Simulation summary

formula	space group	method	remark	atomic volume [Å³/atom]	experimental value
ilmenite nickel titanium oxide	-	PBE+D3	D3 may have made this false	10.0	volume = 10.08 Å³/atom (diffraction)
α-Sn$_2$Pd	-	r2SCANh	-	21.6	volume = 21.37 Å³/atom (diffraction)
weissbergite (TlSbS2)	P-1	vdW-DF2	it relaxed far from the starting structure	32.0	volume = 26.66 Å³/atom (diffraction)
dicalcium magnesium disilicate (Ca$_2$MgSi$_2$O$_7$)	P-42$_1$m, No. 113	r2SCANh	-	12.6	volume = 12.81 Å³/atom (diffraction)